First-principles data

Au7AgCuSn3 in #44, +2.4% axial strain along [010] at fixed cross-section by hybrid DFT (HSE06) => theoretical Eg 0.0 eV
Y4PtTe3 in Cmmm by OFR2 => theoretical Eg 0.0 eV
C6H11NO5 in #1, under an applied pressure of 4 GPa by DD-PBE0 => theoretical Eg 8.5 eV
In6P3AsSb2 in #156, +2% strain applied along the [0001] axis by M06-HF => theoretical Eg 4.1 eV
Sc4Mn2Fe2Si3Ge in Pm, +3% biaxial strain in the (010) plane, other dimensions held by DFT (r2SCAN) => theoretical Eg 0.0 eV
CdSiN2 in #166, constrained to the CdCN2 lattice by HSE03 => theoretical Eg 0.0 eV
Sc2TeN in P4/mmm by hybrid DFT (HSE06) => theoretical Eg 0.0 eV
tetragonal calcium tungsten oxide, +3% strain applied along the [001] axis by GW (G0W0 from PBE) => theoretical Eg 6.1 eV
Ti4Rh4Bi3As in P-43m by DFT (r2SCAN) => theoretical Eg 0.9 eV
ZrSn2PtS8 in #156 by rev-vdW-DF2 => theoretical Eg 0.5 eV
PdAl2 in #225, under an applied pressure of 4 GPa by DFT (PBEsol) => theoretical Eg 0.0 eV
AlB2-type CrB2 in P6/mmm by DFT (PBEsol) => theoretical Eg 0.0 eV [measured: band gap 0 eV (a metal, no gap)]
LiAg2TaSe4 in P-42m by r2SCANh => theoretical Eg 2.3 eV
InGaAl3Sb5 in R3m, R3m order with 14% unlike pairs by sX-LDA => theoretical Eg 0.5 eV
tantalum phosphide in #109, under biaxial strain of +1.5% in the (100) plane by hybrid DFT (HSE06) => theoretical Eg 0.0 eV [measured: unstrained TaP (I41md): band gap 0 eV (metallic, no gap)]
Ca2HfZr3Ir4 in #21 by DFT (r2SCAN) => theoretical Eg 0.0 eV
zirconium triselenide in #11, +1.6% strain applied along the [001] axis by HSE12s => theoretical Eg 1.2 eV [measured: unstrained ZrSe3 (ZrSe3 type, P21/m): optical gap 1.2 eV (optical absorption)]
SrMoS4 in I41/amd by TASK => theoretical Eg 1.7 eV
RbTlAu2I4 in I222 by hybrid DFT (HSE06) => theoretical Eg 3.8 eV
lanthanum tantalate in #61 by DD-r2SCANH => theoretical Eg 4.9 eV
molybdenum(IV) sulfide in #187, (0001) in-plane biaxial strain of +3%, no out-of-plane cell relaxation by HSE06+D3 => theoretical Eg 1.1 eV
CaCu2SiSe3Te in Cm, Cm order with 54% unlike pairs by hybrid DFT (HSE06) => theoretical Eg 2.2 eV
C2H4O2SSe in #7, -3% axial strain along [010] at fixed cross-section by r2SCAN+D3(BJ) => theoretical Eg 3.3 eV
Lu2ZnSi in #123 by hybrid DFT (HSE06) => theoretical Eg 0.0 eV